DFT results

With HSE06+D3(BJ), we obtain for Hf3ZrS2Se6 in P3m1 a calculated widest gap in the density of states around E_F of 0.977 eV and a calculated ε(lowest unoccupied) − ε(highest occupied) of 0.977 eV.

Calculations on CsRbLi2Cd2Te4 in C222 with MS-PBEl yield an effective mass of electrons of 0.20 m_e.

Calculations on a neutral Al vacancy in Sc4Ag2ZnAl in R-3m (32-atom cell, from the pure elements) with hybrid DFT (HSE06) (remark: doubtful: it includes the strain energy of another functional's geometry) yield an E_f of 2.08 eV.

Calculations on Rh3Si in No. 140 with DFT-PBEsol (remark: without LO-TO splitting) yield a maximum zone-center phonon frequency (no LO-TO splitting) of 407 cm^-1.

Calculations on the (010) surface of YSbS3 in P21/m (6.1 Å film) with vdW-DF3-opt1 yield a calculated electronic band gap of 1.11 eV.

Calculations on a Nb5Mo(010) slab in No. 65 (t_film = 13.7 Å) with DFT (LDA) (remark: doubtful: it includes the strain energy of another functional's geometry) yield a surface energy σ of 2.60 J/m2.

With DFT (r2SCAN), we obtain for neutral antisite W on the Mo sublattice (WMo) (6-fold site) in W5Mo5Ge6 in No. 1 (supercell of 32 atoms) a density of electronic states g(E) within roughly 0.4 eV on either side of the Fermi level of 0.603 states/eV per atom.

With MACE-MPA-0 (machine-learned potential), we obtain for TiNi2CuAl2 in No. 38 a volume of 12.9 Å³ per atom.

Calculations on Si-site Sn (SnSi) in SiSe2 in No. 72 (6.25% Sn doping) with rev-vdW-DF2 yield a calculated widest gap in the density of states around E_F of 1.196 eV and a calculated ε(lowest unoccupied) − ε(highest occupied) of 1.196 eV. Measurements on undoped SiSe2 (phase not stated) find a band gap of 2.4 eV.

With vdW-DF-cx, we obtain for an YTaO4(100) slab in No. 109 (t_film = 10.4 Å) a conduction band minimum below the vacuum level of 3.68 eV.

Calculations on Bi2O2Se in No. 139 with SevenNet-l3i5 (machine-learned potential) yield a volume of 19.1 Å³ per atom. Measurements on it find a volume of 18.49 Å³/atom (diffraction).

With hybrid DFT (HSE06), we obtain for Sr-site Zr (ZrSr) in cubic double perovskite Sr2AlNbO6 (substitution level 1/8) (remark: doubtful: the result may have an error that comes from the set-up or the analysis) a mean distance between the dopant and its 12 nearest neighbours of 2.673 Å.

Calculations on Co-site Cu (CuCo) in Sr2CoO2Cl2 in No. 139 (substitution level 1/5) with DFT (r2SCAN) yield a spin polarisation in the vicinity of the Fermi level of -25.67 %, a net spin magnetization integrated over the cell of 11 μ_B and a largest atomic spin magnetic moment of 2.492 μ_B.

With HISS, we obtain for a (010)-oriented film of CaPb2Te3 (approximately 10 Å thick) a calculated direct gap E_g,dir of 1.933 eV.

With rVV10, we obtain for In4S3Se3 in No. 6 an a of 9.871 Å, a b-axis lattice constant of 3.967 Å and a c of 13.65 Å.

Calculations on a 2D sheet of Cu2MoBr6 in No. 148 (1 layer thick) with rVV10 yield a magnetic moment per atom of 0.22 Bohr magnetons per atom.

Calculations on Ti2PdNi2 in No. 127 with r2SCAN+rVV10 yield a density of electronic states g(E) within roughly 0.2 eV on either side of the Fermi level of 0.528 states/eV per atom.

With DFT (r2SCAN), we obtain for a WPt8(001) slab in No. 139 (t_film = 5.8 Å) a density of electronic states g(E) within roughly 0.2 eV on either side of the Fermi level of 1.027 states/eV per atom.

Calculations on Ge-site In (InGe) in Mg3Ge2 in No. 96 (substitution level 1/16) with hybrid DFT (HSE06) (remark: doubtful: it includes the strain energy of another functional's geometry) yield a substitution energy E_sub of 0.23 eV.

With hybrid DFT (HSE06), we obtain for Zr2Pd2InSb in No. 122 a calculated widest gap in the density of states around E_F of 0.676 eV and a calculated ε(lowest unoccupied) − ε(highest occupied) of 0.676 eV.

With r2SCAN+SOC, we obtain for TiCoCuAl in No. 216 a density of electronic states g(E) within roughly 0.4 eV on either side of the Fermi level of 0.724 states/eV per atom.

With SOGGA11, we obtain for Cs2K2TeSe in Imma (remark: doubtful: it relaxed to a cell whose proportions differ from the given one's by over 8%) a formation enthalpy of -0.86 eV/atom.

Calculations on a CdZn2S3(010) slab in No. 9 (t_film = 5.9 Å) with DFT (r2SCAN) yield a valence band maximum below the vacuum level of 6.04 eV.

With hybrid DFT (HSE06), we obtain for Ir-site Ag (AgIr) in Y4IrIn in No. 216 (substitution level 1/4) a density of electronic states g(E) within roughly 0.4 eV on either side of the Fermi level of 0.652 states/eV per atom.